DFT results

DFT-PBEsol run on (100)-oriented LaAlTe3 surface in I-4m2, slab thickness = 8.8 Å finished: surface energy σ = 0.37 J/m^2
PET-OMAD-S (machine-learned potential) run on ZrGeSi4N8 in Pm finished: mean atomic volume = 11.8 Å3/atom
rev-vdW-DF2 run on 1T-hafnium(IV) sulfide in P-3m1, 2D sheet, 2 layers thick finished: electron effective mass = 0.42 m0
vdW-DF-cx run on W2MoCrN4 in P-3m1 (remark: doubtful) finished: mean density of states in a window of roughly ±0.4 eV centred on EF = 0.501 states/eV per atom
DFT (LDA) run on titanium disulphide (TiS2) in P63/mmc, 2D sheet, 2 layers thick finished: computed Eg^dir = 0.772 eV
RPBE run on Sc3Sb5Te12, sheet (remark: doubtful) finished: E_vac − E_CBM = 4.30 eV
PBEsol+D3(BJ) run on diantimony triselenide (Sb2Se3) in Pnma, 2D sheet, 2 layers thick finished: ionization energy = 5.01 eV [experimental value: Sb2Se3 (orthorhombic, Pbnm setting, Pnma): ionisation energy 5.13 eV ((100) face, XPS valence band edge and secondary electron cut-off)]
DFT-PBE run on TiWAl4 in Amm2 finished: mean density of states in a window of roughly ±0.2 eV centred on EF = 0.620 states/eV per atom
DFT (r2SCAN) run on HfSnO4 in C2/m, (100) surface, 10.5 Å film finished: ionization energy = 6.19 eV
DFT-PBE run on germanium (Ge), (110) facet, 4.1-Å-thick slab passivated with hydrogen finished: computed Eg^dir = 2.080 eV
PET-OMAD-S (machine-learned potential) run on Ga3Al2Sb5 in Imm2, (100) surface, 4.3 Å film finished: surface energy σ = 0.50 J/m^2
hybrid DFT (HSE06) run on Bi6Te6SeS2, 2D sheet (remark: doubtful: it includes the strain energy of another functional's geometry) finished: mixing enthalpy ΔH_mix with respect to Bi2Te2Se and Bi2Te2S in the same 2D structure = 2.314 meV atom⁻¹